hybrid DFT (HSE06) gives YSc2InN4 in #10 a theoretical lowest direct bandgap of 1.873 eV.
HSE06@PBE predicts that beta-NaFeO2-type ZnGeN2 has a theoretical lowest direct bandgap of 3.260 eV. Measurements on ZnGeN2 (Pna21) find a band gap of 3.2 eV (powder, diffuse reflectance at room temperature).
r²SCANh gives ZnSe in #216 (using the ZnS cell parameters) a theoretical lowest direct bandgap of 3.321 eV. In the lab, unstrained ZnSe (wurtzite, P63mc) shows a band gap of 2.8 eV.
DFT (r2SCAN) gives Na2NiO2 in Immm (+1% uniaxial strain along [100]) a theoretical lowest direct bandgap of 1.709 eV.
HSEsol predicts that BaAg2Se2 in #164 (using the BaAg2S2 cell parameters) has a theoretical lowest direct bandgap of 1.655 eV.
DFT-PBE predicts that KBiZr2O6 in #123 has a theoretical lowest direct bandgap of 2.584 eV.
PBE0 gives Al3PAsSb in #156 a theoretical lowest direct bandgap of 2.055 eV.
DFT-PBEsol gives β-Ga2O3 in #12 a theoretical lowest direct bandgap of 1.917 eV. Experimentally, Ga2O3 (C2/m) has a smallest direct gap of 4.9 eV (β, ARPES).
PBE0@PBE predicts that SiO2 in C2 (+3.6% shear strain between [100] and [010]) has a theoretical lowest direct bandgap of 8.301 eV. Experiment gives unstrained SiO2 (P42/mnm) an optical gap of 8.75 eV (single crystal, 290 K, optical absorption threshold).
PBE+D3 gives GaAlO3 in #167 (using the InAlO3 cell parameters) a theoretical lowest direct bandgap of 1.860 eV. Measurements on GaAlO3 (alloy, R-3c) find a band gap of 6.45 eV (film, XPS energy-loss onset).
DFT (LDA) gives HGaO2 in #205 a theoretical lowest direct bandgap of 2.331 eV. In the lab, HGaO2 (Pnma) shows a band gap of 4.9 eV (nanostructure, UV-vis absorption).
DFT-PBE predicts that BaZrO3 in I4/m has a theoretical lowest direct bandgap of 3.426 eV. When BaZrO3 (cubic perovskite, Pm-3m) is measured, the smallest direct gap is 4.89 eV (UV-visible transmittance).
rev-vdW-DF2 gives Ge2As2Te5 in #164 (+2.4% biaxial strain in (0001), no Poisson relaxation) a theoretical lowest direct bandgap of 0.324 eV.
PBE0@PBE gives ZrPtS4 in #10 ((100)-plane biaxial strain: -3%) a theoretical lowest direct bandgap of 2.122 eV.
DFT (r2SCAN) predicts that tetragonal GeO2 has a theoretical lowest direct bandgap of 2.513 eV. Measurements on it find a band gap of 4.68 eV (rutile).
DFT-PBEsol gives wurtzite CdS ((0001)-plane biaxial strain: -1.5%) a theoretical lowest direct bandgap of 0.946 eV. In the lab, unstrained CdS (wurtzite, P63mc) shows a band gap of 2.5 eV (bulk).
DFT (r2SCAN) gives ZrSi2N4 in #160 (+3.6% biaxial strain in (0001), no Poisson relaxation) a theoretical lowest direct bandgap of 2.400 eV.
DFT (LDA) predicts that HfZrSi2O8 in Cmm2 has a theoretical lowest direct bandgap of 2.730 eV.
hybrid DFT (HSE06) predicts that stannite Cu2CdSnSe4 in #121 (uniaxial strain ∥ [110]: +1%) has a theoretical lowest direct bandgap of 0.598 eV. Measurements on unstrained Cu2CdSnSe4 (I-42m) find a band gap of 0.89 eV.
DFT (r2SCAN) gives HfSnO4 in Cmmm a theoretical lowest direct bandgap of 3.054 eV.
HSE06@PBE predicts that CaSnO3 in R3m has a theoretical lowest direct bandgap of 4.575 eV.
DFT (LDA) gives ordered Si0.5Ge0.5 in #164 (uniaxial strain ∥ [0001]: -4.5%) (remark: doubtful: the gap is so narrow that the bands may be crossed or inverted) a theoretical lowest direct bandgap of 0.193 eV.
r²SCAN+rVV10 predicts that BiSbSeTe2 in R3m has a theoretical lowest direct bandgap of 0.176 eV.
HSE06@PBE predicts that NaAu3S2 in #12 has a theoretical lowest direct bandgap of 1.920 eV.
DFT-PBE gives TiWO5 in #6 (uniaxial strain ∥ [001]: -3.6%) a theoretical lowest direct bandgap of 1.452 eV.
DFT-PBEsol gives Sc2GaAl3N6 in Cm a theoretical lowest direct bandgap of 1.609 eV.
rSCAN predicts that SrO2 in Cmmm (at 4 GPa) has a theoretical lowest direct bandgap of 3.373 eV.
PW91 gives KCdCl3 in Pm-3m a theoretical lowest direct bandgap of 2.400 eV.
DFT-PBEsol predicts that Li7TaO6 in #146 (uniaxial strain ∥ [1-100]: -1.5%) has a theoretical lowest direct bandgap of 4.670 eV.
GW (G0W0@PBE) gives ordered Ga0.75Al0.25As in #115 ((001)-plane biaxial strain: +2%) a theoretical lowest direct bandgap of 1.124 eV. When Ga0.75Al0.25As (alloy, F-43m) is measured, the band gap is 1.81 eV (film, 300 K, direct, reflectivity).
DFT-PBEsol predicts that beta-Si3N4 in #176 has a theoretical lowest direct bandgap of 4.379 eV. As measured, Si3N4 (c (cubic), Fd-3m) has a band gap of 4.8 eV.
PBE0@PBE gives KTlBr2 in P-3m1 a theoretical lowest direct bandgap of 4.738 eV.